formula	space group	system	theory	remark	result	measured
monoclinic Sn$_2$HfGeSi$_2$N$_8$	Pm, monoclinic	+0.8% biaxial strain in the (001) plane	DFT (r2SCAN)	-	computed electronic band gap 2.09 eV	-
rhombohedral PtSTe	R3m, rhombohedral	-	r²SCAN+D3(BJ)	-	average volume per atom 21.7 Å^3/atom	-
trigonal Y$_2$PTe$_2$S	P$\bar{3}$m1, trigonal	-	SevenNet-0 (machine-learned potential)	doubtful: it relaxed to a cell whose proportions differ from the given one's by over 8%	lowest ω$_{opt}$(Γ) (< 0 if imaginary) -88.21 1/cm	-
rock-salt muriate of potash	Fm$\bar{3}$m, cubic	-	HSE06@PBE	-	computed lowest direct band-gap energy E$_{dir}$ 6.478 eV	band gap 8.7 eV (rock salt, mostly low-temperature values)
orthorhombic W$_2$O$_3$S$_3$	Cmm2, orthorhombic	-1% uniaxial strain along [010]	PBE+D3(BJ)	-	longest W bond length in the first coordination shell 2.347 Å; mean strain normal to the load axis 1.317 %	-
monoclinic MgZn$_3$S$_2$Se$_2$	Cm, monoclinic	on the lattice of MgCd3S2Se2	DFT (PBEsol)	-	mean NN distance 2.523 Å; average distance from the Zn site to its 4 nearest neighbors 2.540 Å	-
orthorhombic HfSiO$_4$ (hafnium(IV) silicate)	Cmmm, orthorhombic	+1.5% uniaxial strain along [001]	DFT (PBE)	-	unit cell dimension a 6.324 Å; b lattice parameter 6.555 Å; c 3.016 Å; ρ 7.188 g/cm³; mean NN distance 1.864 Å; shortest center-to-vertex distance in the Hf coordination polyhedron 2.052 Å	unstrained HfSiO4 (zircon type (hafnon), I41/amd): density 6.95 g/cm³ (synthetic)
trigonal Cd$_2$AsCl	P3m1, trigonal	-	DFT (r2SCAN)	doubtful: it includes the strain energy of another functional's geometry	enthalpy of formation -0.49 eV per atom	-
trigonal Te	P3121	-0.75% uniaxial strain along [11-20]	r²SCAN+D3(BJ)	-	average volume per atom 34.0 Å^3/atom	unstrained Te (P3121): volume 34.00 Å³/atom (diffraction)
orthorhombic Ag$_3$In$_3$Bi$_2$	Pmm2, orthorhombic	at 4 GPa	LAK	-	average volume per atom 25.0 Å^3/atom	-
α-aluminium trifluoride	-	-	DFT (PBEsol)	without LO-TO splitting	highest phonon wavenumber at q = 0 (without LO–TO splitting) 694 1/cm	-
ordered W$_{0.75}$Mo$_{0.25}$S$_2$	-	nanosheet	GFN1-xTB (tight binding)	-	computed lowest direct band-gap energy E$_{dir}$ 1.947 eV	-
rhombohedral Mn$_2$S$_3$ (dimanganese trisulfide)	R$\bar{3}$c, rhombohedral	-	DFT (PBE)	not the ground state	maximum spin magnetic moment on a single atom 1.865 μ_B	-
tetragonal SrRuO$_3$ (monostrontium ruthenate)	I4/mcm, tetragonal	-	LAK	-	magnetic moment 0.40 Bohr magnetons per atom	SrRuO3 (orthorhombic perovskite, Pnma): saturation moment per atom 0.28 μB
MnFe3	P4/mmm	-	SevenNet-l3i5 (machine-learned potential)	doubtful: it relaxed to a cell whose proportions differ from the given one's by over 8%	average volume per atom 11.2 Å^3/atom	-
BiSb$_3$Se$_3$Te$_3$	-	nanosheet, -1.2% biaxial strain in its plane	HSE06@PBE	doubtful	ionisation energy 4.89 eV	-
InB3N4	Imm2	-	PET-OMat-S+D3(BJ) (machine-learned potential)	-	average volume per atom 11.6 Å^3/atom	-
monoclinic Pb$_2$ZrSnS$_6$	Cm, monoclinic	-	mBJ	-	electron effective mass m* 1.07 mₑ	-
trigonal CuCdZn$_2$O$_4$	P3m1, trigonal	-	PET-OMat-S (machine-learned potential)	without LO-TO splitting	highest phonon wavenumber at q = 0 (without LO–TO splitting) 532 1/cm	-
monoclinic AlGa$_4$PAs$_4$	Cm, monoclinic	-	PBEsol+D3	-	average volume per atom 22.3 Å^3/atom	-
ordered Cd$_{0.5}$Zn$_{0.5}$Cl$_2$	-	nanosheet, +1.2% biaxial strain in its plane	HSE06@PBE	-	electron affinity 3.63 eV	-
rock-salt TiN	Fm-3m	-	DFT (PBEsol)	-	elastic stiffness coefficient c$_{44}$ 165.5 GPa; Poisson's ratio (Hill) 0.230; v$_L$ (polycrystal) 10.09 km/s; aggregate shear-wave velocity V$_S$ 5.979 km/s; Debye temperature from elastic constants 935.2 K	C44 163 GPa (cubic), Poisson's ratio 0.222 (ceramic, hot isostatically pressed at 180 MPa, about 99.3% dense, vibrating discs), longitudinal speed of sound 9.4 km/s (Brillouin scattering), transverse speed of sound 5.72 km/s (Brillouin scattering), Debye temperature 650 K
hematite (diiron trioxide)	-	no spin	vdW-DF-cx	-	average volume per atom 8.4 Å^3/atom	Fe2O3 (R-3c): volume 10.06 Å³/atom (diffraction)
tetragonal RbCdSb	P4/nmm, tetragonal	-	vdW-DF-cx	-	enthalpy of formation -0.46 eV per atom	-